{"compound": "IrCoCu2Al6 intermetallic", "space_group": "#156", "method": "HSE06 hybrid DFT", "remark": "doubtful: it includes the strain energy of another functional's geometry", "formation energy per atom [eV per atom]": -0.50}
{"compound": "lutetium silicide (Lu3Si)", "space_group": "#221", "method": "r2SCAN meta-GGA", "density of states within about 0.4 eV of the Fermi energy [states/eV per atom]": 1.003}
{"compound": "tungsten diselenide", "space_group": "#187", "system": "-3% (0001) biaxial strain", "method": "TM", "calculated VBM–CBM gap [eV]": 1.08, "expt.": "unstrained WSe2 (2H, P63/mmc): band gap = 1.3 eV (time-resolved ARPES)"}
{"compound": "triclinic niobium trisulfide", "method": "MVS", "calculated VBM–CBM gap [eV]": 0.55, "expt.": "band gap = 1.0 eV (photoconduction edge)"}